ScZrAl₄ in F-43m | LDA | near-Fermi-level density of states (DOS, window half-width ≈ 0.2 eV) 0.410 states/eV per atom
La₂Ni₂Al in Immm | SevenNet-l3i5 (machine-learned potential) | atomic volume 21.1 A^3/atom
Y₃Al₂InN₆ in C2/m | r2SCAN0 | computed direct band gap 3.580 eV
δ-titanium mononitride, under biaxial strain of -1% in the (111) plane | PBEsol+DMFT | max. long-lived d moment (PM state) 0.081 Bohr magnetons | highest instantaneous on-site magnetic moment of the d electrons 1.426 Bohr magnetons | quasiparticle mass enhancement 1/Z 1.177
Li₂CaSi in F-43m | PBEsol | atomic volume 19.3 A^3/atom
L10 PtMn | r2SCAN | near-Fermi-level density of states (DOS, window half-width ≈ 0.4 eV) 0.338 states/eV per atom | largest single-site spin moment (m_max) 4.109 Bohr magnetons [observed: ordered moment 4.3 μB (powder, for Mn, 295 K, neutron diffraction)]
Zr₄NiPd in I422 | HSE06 | lowest optical phonon frequency at Γ (imaginary shown as negative) 113.3 1/cm
NaMgPO₄ (sodium magnesium phosphate) in I-4, at a pressure of 20 GPa | r2SCAN | atomic volume 11.0 A^3/atom [observed: NaMgPO4 (P212121) at ambient pressure: volume 10.93 Å³/atom (293 K, diffraction)]
ZrSnO4 in Cmmm, at 8 GPa | rigid-ion Morse (force field) | atomic volume 12.0 A^3/atom
Sc₂HfPt₂ in P-3m1 | LDA | atomic volume 19.5 A^3/atom
B20 RuGe in P213, -3% uniaxial strain along [001], other dimensions held | PET-OMat-S (machine-learned potential) | lowest optical phonon frequency at Γ (imaginary shown as negative) 104.5 1/cm
HfPdCuSn in F-43m | BLYP (remark: without LO-TO splitting) | highest phonon wavenumber at q = 0 (without LO–TO splitting) 123 1/cm
Sr₂ScTaO₆ in P4/mmm | HSE06 | density 6.200 g cm⁻³ | nearest-neighbor distance averaged over all atoms 2.155 Å | lattice parameter a 5.739 Å | cell length c 4.042 Å | ⟨d_NN⟩ (Sr site, 12-fold coordination) 2.867 Å
Rb2HfBr6 in I4/m | TASK (remark: doubtful) | direction-averaged hole mass m_h (harmonic mean) 1.774 m₀
Ga₂PN in P-4m2 | PET-OMAD-S (machine-learned potential) | average lattice thermal conductivity at 300 K 46.74 W m⁻¹ K⁻¹ | lattice thermal conductivity κ_⊥ (normal to c) at 300 K 48.28 W m⁻¹ K⁻¹ | phonon thermal conductivity along the c-axis at 300 K 43.66 W m⁻¹ K⁻¹ | isotopically pure lattice thermal conductivity κ_pure at 300 K, averaged over x, y and z 48.30 W m⁻¹ K⁻¹
Rb₂TiF₄Cl₂ in C2/m | SevenNet-0+D3(BJ) (machine-learned potential) | E_form -2.84 eV/atom